{"compound": "HgInGa₄Se₈ (mercury indium gallium selenide)", "space_group": "No. 111", "system": "(001) in-plane biaxial strain of -1%", "method": "r2SCAN meta-GGA", "mean atomic volume [A^3/atom]": 26.9}
{"compound": "MgLi5Mn3Ni3", "space_group": "Imm2", "method": "HSE06 hybrid DFT", "density of electronic states g(E) within roughly 0.4 eV on either side of the Fermi level [states/eV per atom]": 0.351, "spin polarization around the Fermi energy [%]": -28.30, "highest spin moment of any atom [μ_B]": 4.460}
{"compound": "AuNiP", "space_group": "P4/nmm", "method": "HSE06 hybrid DFT", "density of electronic states g(E) within roughly 0.2 eV on either side of the Fermi level [states/eV per atom]": 0.493}
{"compound": "LiFeSn₂O₆ (lithium iron tin oxide)", "space_group": "No. 146", "system": "120° spin-spiral state", "method": "DFT (PBEsol)", "nearest-neighbor distance averaged over all atoms [Å]": 1.980}
{"compound": "Ca₄MgTe₅ (calcium magnesium telluride)", "space_group": "No. 166", "method": "GW (G0W0@PBE)", "calculated band gap Eg [eV]": 2.68}
{"compound": "C₁₇H₂₂B₁₀", "space_group": "No. 2", "method": "r²SCAN+D3(BJ)", "remark": "doubtful: the cell isn't fully relaxed", "electron band mass [m₀]": 5.72}
{"compound": "Mn₃WO₆ (manganese tungsten oxide)", "space_group": "No. 148", "system": "[112̄0] axis strained uniaxially by -1%", "method": "PET-OMat-S (machine-learned potential)", "remark": "not the ground state", "mean atomic volume [A^3/atom]": 12.5, "measured": "unstrained Mn3WO6 (R-3): volume = 11.96 Å³/atom (diffraction)"}
{"compound": "La4Y2Ge3Se3", "space_group": "P-1", "method": "HSE06 hybrid DFT", "remark": "doubtful: it includes the strain energy of another functional's geometry", "E − E(C2/m ordering) [meV atom⁻¹]": 0.218}
{"compound": "Y-Zn-Al compound YZn₂Al", "space_group": "No. 194", "method": "PET-MAD-S 1.6 (machine-learned potential)", "polycrystalline shear modulus in the Voigt-Reuss-Hill approximation [GPa]": 42.03, "Young's modulus E in the Hill approximation [GPa]": 105.3, "elastic modulus C11 [GPa]": 142.1, "elastic modulus C12 [GPa]": 47.57, "elastic modulus C13 [GPa]": 51.15, "elastic modulus C33 [GPa]": 79.27}
{"compound": "O8 Se3 Te1", "space_group": "No. 6", "system": "[010] axis strained uniaxially by +1%", "method": "DD-r²SCANH", "calculated band gap Eg [eV]": 5.60}
{"compound": "FeTi2Si2", "space_group": "P4/mbm", "system": "+1.5% biaxial strain in the (100) plane", "method": "r2SCAN meta-GGA", "remark": "doubtful", "mean atomic volume [A^3/atom]": 14.3}
{"compound": "Sc-V compound ScV₂", "space_group": "No. 191", "system": "+3% biaxial (0001) strain at constant perpendicular cell length", "method": "DFT-LDA", "density of electronic states g(E) within roughly 0.2 eV on either side of the Fermi level [states/eV per atom]": 1.123, "average electron speed at the Fermi level [10⁵ m/s]": 2.583, "strain energy [meV atom⁻¹]": 26.02, "avg. in-plane stress (+ = tension) [GPa]": 8.533}
{"compound": "Pb₂TiSnO₆ (lead titanium tin oxide)", "space_group": "No. 225", "method": "SevenNet-0 (machine-learned potential)", "remark": "without LO-TO splitting", "highest optical phonon frequency at Γ [cm⁻¹]": 766}
{"compound": "Ag4 S2 Si1 Sn1 Te4", "space_group": "No. 8", "system": "[010] axis strained uniaxially by +2.4%", "method": "DFT (PBEsol)", "remark": "doubtful: the gap is so narrow that the bands may be crossed or inverted", "calculated band gap Eg [eV]": 0.03}
{"compound": "CdHgO2", "space_group": "P4/nmm", "method": "r2SCAN meta-GGA", "crystallographic density Dx [g cm⁻³]": 10.44, "nearest-neighbor distance averaged over all atoms [Å]": 2.355, "lattice parameter a [Å]": 3.355, "lattice parameter c [Å]": 9.746, "⟨dNN⟩ (Hg site, 6-fold coordination) [Å]": 2.418}
{"compound": "Sr-Cu-Pb compound SrCuPb", "space_group": "No. 194", "system": "same cell size and shape as SrCuGe", "method": "rev-vdW-DF2", "density of electronic states g(E) within roughly 0.2 eV on either side of the Fermi level [states/eV per atom]": 0.593}
{"compound": "NiAs-type IrSb", "method": "DFT (PBEsol)", "calculated band gap Eg [eV]": 0.00}
{"compound": "CoPtNiSi3", "space_group": "Pmm2", "system": "-2.4% uniaxial strain along [100]", "method": "r2SCAN meta-GGA", "mean atomic volume [A^3/atom]": 13.5}
{"compound": "Ge1 Sn1 Te4", "system": "free-standing 2D crystal", "method": "DFT (PBEsol)", "electron work function [eV]": 5.02}
{"compound": "Sb2 Sc2 Se3 Te3", "space_group": "No. 160", "system": "-1.5% biaxial (0001) strain at constant perpendicular cell length", "method": "rev-vdW-DF2", "strain energy [meV atom⁻¹]": 4.520, "avg. in-plane stress (+ = tension) [GPa]": -1.700}
{"compound": "ScC₂ (scandium carbide)", "space_group": "No. 12", "method": "PET-OMat-S (machine-learned potential)", "bulk modulus B [GPa]": 97}
{"compound": "Hf₂NiSi₂ (hafnium nickel silicide)", "space_group": "No. 12", "system": "(001) in-plane biaxial strain of +2.4%", "method": "DFT-LDA", "density of electronic states g(E) within roughly 0.2 eV on either side of the Fermi level [states/eV per atom]": 0.479}
{"compound": "IrHgS₄ (iridium mercury sulfide)", "space_group": "No. 10", "method": "PET-MAD-S 1.6 (machine-learned potential)", "E_form [eV/atom]": -0.27}
{"compound": "Ca3Ag2Sn2P4", "space_group": "P-3m1", "method": "HSE06 hybrid DFT", "calculated band gap Eg [eV]": 0.00}
{"compound": "MgTa2O6", "space_group": "P42/mnm", "system": "+3% uniaxial strain along [110]", "method": "r2SCAN meta-GGA", "hole conductivity effective mass (directional harmonic mean) [m₀]": 2.194, "strain energy [meV atom⁻¹]": 11.31, "uniaxial tensile stress (negative in compression) [GPa]": 10.35}
{"compound": "niobium diphosphide", "space_group": "No. 12", "system": "(001) in-plane biaxial strain of +1%", "method": "HSE03", "remark": "doubtful: the cell isn't fully relaxed", "strain energy [meV atom⁻¹]": 3.587, "avg. in-plane stress (+ = tension) [GPa]": 3.654}
{"compound": "As1 Lu2 Te1", "space_group": "No. 156", "method": "PET-OMAD-S (machine-learned potential)", "mean atomic volume [A^3/atom]": 24.9}
{"compound": "ZnGaAlS₄ (zinc gallium aluminum sulfide)", "space_group": "No. 82", "system": "(001) in-plane biaxial strain of +2.4%", "method": "r2SCAN meta-GGA", "lattice parameter a [Å]": 5.430, "lattice parameter c [Å]": 10.13, "crystallographic density Dx [g cm⁻³]": 3.228, "nearest-neighbor distance averaged over all atoms [Å]": 2.286, "shortest Zn–neighbor distance in the first coordination shell [Å]": 2.361, "maximum first-shell Zn–neighbour separation r_max [Å]": 2.361}
{"compound": "Br6 Ca6 O2 S1", "space_group": "No. 162", "method": "SevenNet-l3i5+D3(BJ) (machine-learned potential)", "min. optical phonon freq. at Γ (imag. as negative) [cm⁻¹]": 51.02}
{"compound": "YAgMo2O8", "space_group": "P-3m1", "method": "r²SCAN+rVV10", "mean atomic volume [A^3/atom]": 16.4}
{"compound": "C₂H₆Hg", "space_group": "No. 14", "method": "DFT-LDA", "calculated band gap Eg [eV]": 4.06}
{"compound": "Ru₆HfGe₄ (ruthenium hafnium germanide)", "space_group": "No. 187", "method": "vdW-DF2", "E_form [eV/atom]": -0.04}